When the (101̄0) surface plane of wurtzite CdTe (#186) (film 4.0 angstroms in thickness) is calculated with HSE03, the theoretical minimum direct band gap is 2.380 eV. In the lab, CdTe (wurtzite, P63mc) shows a band gap of 1.53 eV (nanostructure, micro-photoluminescence).
We ran PBEsol+D3(BJ) on the (11-20) surface of MgHg2S3 (P3m1) (6.2 Å film) and found that its theoretical minimum direct band gap is 1.446 eV.
When the (112̄0) surface plane of CuPt-ordered InGaSb₂ (film 4.5 angstroms in thickness) is calculated with r²SCAN, the theoretical minimum direct band gap is 1.562 eV. In the lab, bulk Ga0.5In0.5Sb (alloy, F-43m) shows a band gap of 0.34 eV.
When the (11-20) surface of Al2GaNP2 (P3m1) (5.5 Å film) is calculated with PBE+D4, the theoretical minimum direct band gap is 0.759 eV.
We ran HSE06@PBE on Mg₃H₂Cl₄ (#139) and found that its theoretical minimum direct band gap is 5.213 eV.
We ran HSE06@PBE on the (112̄0) surface plane of Al₂AsSb (#156) (film 10.4 angstroms in thickness) and found that its theoretical minimum direct band gap is 1.865 eV.
We ran HSE06@PBE on cinnabar-type HgTe and found that its theoretical minimum direct band gap is 0.939 eV. Measurements on HgTe (zincblende, F-43m) find a band gap of 0.0 eV (298 K, zero-gap, direct).
We ran PBE0@PBE on the (010) surface plane of MgZn₃O₄ (#8) (film 6.5 angstroms in thickness) (remark: doubtful: differences from other cells or methods may come from unequal k-meshes, smearings or other settings) and found that its theoretical minimum direct band gap is 4.340 eV. As measured, MgZn3O4 (alloy, P63mc) has a band gap of 3.83 eV (film, optical absorption).
When the (101̄0) surface plane of α-AlF₃ (film 7.1 angstroms in thickness) is calculated with HSE03, the theoretical minimum direct band gap is 8.000 eV. When bulk AlF3 (R-3c) is measured, the band gap is 11.0 eV (approximate value).
We ran PBEsol+D3 on the (112̄0) surface plane of InAlO₃ (#161) (film 5.2 angstroms in thickness) and found that its theoretical minimum direct band gap is 1.673 eV.
We ran PBE0@PBE on the (112̄0) surface plane of CaCd₂As₂ (#164) (film 8.9 angstroms in thickness) and found that its theoretical minimum direct band gap is 1.513 eV.
We ran PBE+D3(BJ) on a freestanding sheet of stibnite (Sb₂S₃) (number of layers: 2) and found that its theoretical minimum direct band gap is 1.330 eV. Measurements on bulk Sb2S3 (Pnma) find a smallest direct gap of 1.72 eV (single crystal, optical absorption).
We ran HSE06@PBE on alpha-SnSe and found that its theoretical minimum direct band gap is 1.254 eV. In experiments on SnSe (Pnma), the smallest direct gap is 1.2 eV (orthorhombic, 300 K).
We ran HSE06@PBE on the (100) surface plane of t-ZrO₂ (film 5.4 angstroms in thickness) and found that its theoretical minimum direct band gap is 4.503 eV. Experimentally, ZrO2 (tetragonal, P42/nmc) has a smallest direct gap of 5.87 eV (film, nanostructure, 5 nm layers in Al2O3 nanolaminate, Al2O3 absorption subtracted, optical transmission and reflection).
We ran HSE06 on a (10-10) film of Li3LaBi2 (about 12 Å thick, with Ag for the outermost Li) (remark: doubtful: the step to a band edge, which was taken from another method's bands, may not hold here) and found that its theoretical minimum direct band gap is 0.483 eV.
We ran HSE06@PBE on the (001) surface of Na2S (Pnma) (4.2 Å film) and found that its theoretical minimum direct band gap is 2.471 eV.
We ran r2SCAN+rVV10 on a freestanding sheet of CuCl (#138) (number of layers: 4) and found that its theoretical minimum direct band gap is 2.528 eV. Experimentally, bulk CuCl (F-43m) has a band gap of 3.4 eV.
We ran HSE06@PBE on a freestanding sheet of InGaSe₂ (#160) (number of layers: 2) and found that its theoretical minimum direct band gap is 1.766 eV.
We ran PBE on the (112̄0) surface plane of Ga₃P₂As (#156) (film 3.9 angstroms in thickness) and found that its theoretical minimum direct band gap is 1.941 eV.
When the (112̄0) surface plane of CdZn₂O₃ (#156) (film 5.1 angstroms in thickness) is calculated with PBEsol+D3, the theoretical minimum direct band gap is 1.358 eV.
We ran r²SCAN on the (101̄0) surface plane of Hf₃Sb₂S₃ (#189) (film 6.2 angstroms in thickness) (remark: doubtful: the gap is so narrow that the bands may be crossed or inverted) and found that its theoretical minimum direct band gap is 0.462 eV.
When ScAlSe₃ (#156) is calculated with HSEsol, the theoretical minimum direct band gap is 2.124 eV.
When a freestanding sheet of CdGeI₄ (#6) (number of layers: 3) is calculated with HSE06@PBE, the theoretical minimum direct band gap is 3.075 eV.
We ran HSE06@PBE on a freestanding sheet of Ga₂TeSe (#186) (1L) and found that its theoretical minimum direct band gap is 1.988 eV. As measured, GaTe0.5Se0.5 (alloy, monoclinic, C2/m) has a band gap of 1.8 eV (nanostructure, photoluminescence).